Computed values

Within PBE+U, VTiO$_4$ in P2$_1$/m, monoclinic (biaxially strained by -4.5% in the (100) plane, cell otherwise fixed) is found to have a net magnetization of 0.17 μ_B/atom. In experiments on GaMnCo2 (Fm-3m), the saturation moment per atom is 1.012 μB (L21 full Heusler (Cu2MnAl type), magnetometry). Heusler GaMnCo$_2$ in Fm$\bar{3}$m, cubic was studied in r²SCAN, where its net magnetization equals 1.07 μ_B/atom.